First-principles data

| Formula | Space group | System | Method | Remark | Result | measured |
|---|---|---|---|---|---|---|
| LaGdTa2O8 | P-1 | 2 + 2 superlattice | HSE | - | magnetic moment per atom 0.6 μ_B/atom | - |
| Ni₂AlSiGe₂ | P1 | - | r²SCAN | - | lattice parameter a 5.599 angstrom; b 5.600 angstrom; c 5.984 angstrom; density 6.360 g/cm³; average nearest-neighbor distance 2.411 angstrom; mean Al–neighbor distance (10 nearest neighbors) 2.636 angstrom | - |
| Ti3S | Cmcm | - | MS-B86bl | - | average DOS within approximately ±0.4 eV of the Fermi level 0.760 states/eV per atom | - |
| Zr₂MnZn | P4/mmm | - | r²SCAN | - | ΔEf -0.1 eV/atom | - |
| CdZn₂BiSb | P-3m1 | m/n superlattice, m = 2, n = 2 | r2SCAN-L | - | average DOS within approximately ±0.4 eV of the Fermi level 0.306 states/eV per atom | - |
| Cu2Ni2InSb | P-4m2 | 2 + 2 superlattice | LAK | doubtful: it includes the strain energy of another functional's geometry | ΔEf 0.1 eV/atom | - |
| GdAlGa | P6/mmm | 1 + 1 superlattice | WC | - | average DOS within approximately ±0.4 eV of the Fermi level 0.601 states/eV per atom; spin polarization near EF -35.76 %; largest on-site spin moment 7.005 μ_B | - |
| WPt4 | I4/m | - | vdW-DF-C09 | doubtful: it includes the strain energy of another functional's geometry | ΔEf -0.3 eV/atom | - |
| Ir₂Rh₄Al₃Ga₃ | Pmmm | m/n superlattice, m = 2, n = 2 | GGA-PBEsol | - | ΔEf -0.8 eV/atom | - |
| Ta₃Ru | Cmcm | - | PET-OMat-S (machine-learned potential) | - | average volume per atom 17 A^3/atom | - |
| LaAuO₂ | P2/c | - | DD-RSH-CAM | - | computed bandgap energy 2.7 eV | - |
| IrGe | Pnma | - | r²SCAN | - | average volume per atom 16 A^3/atom | volume 15.37 Å³/atom (diffraction) |